Hf5Zn2Al (I4/mmm), on the lattice of Ti5Zn2Al by DFT-LDA → density of states N(E) averaged over approximately E_F ± 0.2 eV 0.709 states/eV per atom
Ba2Au6SiGe (P4mm), at 4 GPa by r2SCAN meta-GGA → change in cell volume -5.054 %
CoNi3GeSi3 (R3), +1.5% isotropic strain within the (0001) plane by r2SCAN meta-GGA → density of states N(E) averaged over approximately E_F ± 0.2 eV 0.312 states/eV per atom, E(ε) − E(0) 4.600 meV per atom, average in-plane stress (tensile positive) 4.326 GPa
Mn3As2O8 (P-1) by DFT (PBEsol) (remark: not the ground state) → lowest Γ-point phonon frequency excluding acoustic modes (imaginary reported as negative) -80.94 cm⁻¹
La2ScInO6 (C2/m) by DFT (PBEsol) → electron effective mass 0.86 m_0
VCrFe4Pt18 (I4/mmm), -1.6% isotropic strain within the (001) plane by DFT (PBEsol) (remark: not the ground state) → net spin moment 0.88 Bohr magnetons per atom
Ge2Si2C (Imm2) by OFR2 → density of states N(E) averaged over approximately E_F ± 0.2 eV 0.085 states/eV per atom
BaAg2SiS3Se (Cmm2) by mBEEF → electron effective mass 0.25 m_0
Ag3PS4 (silver orthothiophosphate) (I-42m), -3% isotropic strain within the (001) plane by HSE06 hybrid DFT → calculated direct gap E_g,dir 2.591 eV, E(ε) − E(0) 6.635 meV per atom, average in-plane stress (tensile positive) -1.614 GPa; vs measured: unstrained Ag3PS4 (Pmn21): band gap = 2.43 eV (powder, diffuse reflectance)
MnFeCo2Ni4 (Pmm2) by r2SCAN meta-GGA → density of states N(E) averaged over approximately E_F ± 0.2 eV 0.614 states/eV per atom, spin polarisation of the electronic states near the Fermi level -54.29 %, highest spin moment of any atom 3.501 Bohr magnetons
Hf2CN4 (P-3m1) by PET-OMat-S+D3(BJ) (machine-learned potential) (remark: without LO-TO splitting) → ω_max(Γ) 2102 cm⁻¹
HgZn6Te7 (R3m) by DFT (PBEsol) → harmonic average of the effective mass of holes over crystal directions 0.197 m_0
Y2Pt6Al (C2/m), +1.5% isotropic strain within the (001) plane by r2SCAN meta-GGA → density of states N(E) averaged over approximately E_F ± 0.2 eV 0.405 states/eV per atom, E(ε) − E(0) 6.969 meV per atom, average in-plane stress (tensile positive) 3.925 GPa
NiAgCo3 (Cm) by DFT (PBEsol) → density of states N(E) averaged over approximately E_F ± 0.2 eV 0.863 states/eV per atom, spin polarisation of the electronic states near the Fermi level -64.64 %, highest spin moment of any atom 1.755 Bohr magnetons
La4Zn4Al3In (Pm), -0.75% [100] uniaxial strain by DFT (PBEsol) → density of states N(E) averaged over approximately E_F ± 0.4 eV 0.621 states/eV per atom, E(ε) − E(0) 0.313 meV per atom, uniaxial tensile stress (negative in compression) -0.612 GPa
BaPbSn2O6 (Pmm2) by DFT-LDA (remark: doubtful: it includes the strain energy of another functional's geometry) → formation energy from the elements -2.13 eV atom⁻¹